Simulation summary

compound & space group & theory & atomic volume [A^3/atom] & experiment \\
\hline
Al6NiCuRh4 & C2/m & DFT (r2SCAN) & 13.0 & - \\
SbScO3 & R3m & SevenNet-l3i5+D3(BJ) (machine-learned potential) & 14.7 & - \\
Al4InAs4Sb & Cm & LAK & 26.2 & - \\
delafossite AgInO2 & R-3m & hybrid DFT (HSE06) & 14.9 & volume = 14.63 Å³/atom (diffraction) \\
ZnCd4Se2Te3 & Cm & DFT (r2SCAN) & 31.1 & - \\
ZnNi3CoTi3 & Cm & MACE-MPA-0 (machine-learned potential) & 13.1 & - \\
Bi3Y4La4Sb & I4mm & DFT (r2SCAN) & 32.4 & - \\
Hf2BN & Cmcm & DFT-PBEsol & 12.1 & - \\